At the r2SCAN+rVV10 level, Rb2PtS2 (No. 71) shows an average volume per atom of 26 Å3/atom. Experiment gives Rb2PtS2 (Immm) a volume of 26.33 Å³/atom (diffraction).
At the r2SCAN+rVV10 level, BiPoI (No. 156) shows an average volume per atom of 39 Å3/atom.
At the DFT-r2SCAN level, YbSn3 (No. 221) shows an average volume per atom of 26 Å3/atom. In experiments on YbSn3 (Pm-3m), the volume is 28.72 Å³/atom (diffraction).
According to PBE0, CsTaB2O6 (No. 8) has an average volume per atom of 15 Å3/atom. As measured, CsTaB2O6 (Pmn21) has a volume of 14.41 Å³/atom (diffraction).
According to DFT-r2SCAN, NaCl-type neodymium(III) nitride has an average volume per atom of 17 Å3/atom. Experimentally, it has a volume of 16.58 Å³/atom (diffraction).
At the DFT-r2SCAN level, SrPtSbH (No. 156) shows an average volume per atom of 21 Å3/atom.
At the DFT-r2SCAN level, HgInAlTe4 (I-4) shows an average volume per atom of 34 Å3/atom.
At the r2SCAN+rVV10 level, Ti(SeO3)(SeO4) (P3) shows an average volume per atom of 14 Å3/atom.